Calculated properties

With DFT (PBE), we obtain for Ca2PN3 (space group Cmc21) a volume of 14.0 Å³ per atom.
With r2SCAN meta-GGA, we obtain for ZrGa (space group I4$_1$/amd, tetragonal) a volume of 19.2 Å³ per atom. Measurements on ZrGa (I41/amd) find a volume of 19.20 Å³/atom (diffraction).
Calculations on Li$_7$PbBi (space group P3m1, trigonal) (treated as non-magnetic) with r2SCAN meta-GGA yield a volume of 18.6 Å³ per atom.
Calculations on Cs2NaAcI6 (space group R-3) with r²SCAN+rVV10 yield a volume of 48.1 Å³ per atom.
With r2SCAN meta-GGA, we obtain for La$_2$Cr$_3$O$_{12}$ (space group C222, orthorhombic) a volume of 18.5 Å³ per atom.
With r2SCAN meta-GGA, we obtain for Na$_3$Nb$_3$O$_6$(BO$_3$)$_2$ (space group P31m, trigonal) a volume of 13.0 Å³ per atom.
Calculations on TlLuO$_2$ (space group P$\bar{3}$m1, trigonal) with HSE06+D3 yield a volume of 16.0 Å³ per atom.
Calculations on FeAlMoO$_6$ (space group Immm, orthorhombic) with DFT (PBE) yield a volume of 28.3 Å³ per atom.
Calculations on YbNi2 (space group Fd-3m) with r2SCAN meta-GGA yield a volume of 14.6 Å³ per atom. In the lab, YbNi2 (Fd-3m) shows a volume of 14.91 Å³/atom (diffraction).
Calculations on LiCu$_2$Ga (space group P6$_3$/mmc, hexagonal) with r2SCAN meta-GGA yield a volume of 13.7 Å³ per atom.
Calculations on LiRuWO6 (space group R3) with r2SCAN meta-GGA yield a volume of 11.0 Å³ per atom.
With HSE06 hybrid DFT, we obtain for K$_2$Ag$_2$GeS$_4$ (space group I222, orthorhombic) a volume of 26.0 Å³ per atom. Measurements on K2Ag2GeS4 (C2/c) find a volume of 24.66 Å³/atom (diffraction).
Calculations on NaAgCrO4 (space group I-4) with DFT (PBE) yield a volume of 18.0 Å³ per atom.
With r²SCAN+U, we obtain for Al$_2$VO$_4$(PO$_4$) (space group I$\bar{4}$, tetragonal) a volume of 17.3 Å³ per atom.
With r2SCAN meta-GGA, we obtain for RbPt2HgTl (space group Pmmm) a volume of 25.6 Å³ per atom.
Calculations on Nb$_2$CCl$_2$ (space group R$\bar{3}$m, rhombohedral) with r²SCAN+rVV10 yield a volume of 15.9 Å³ per atom.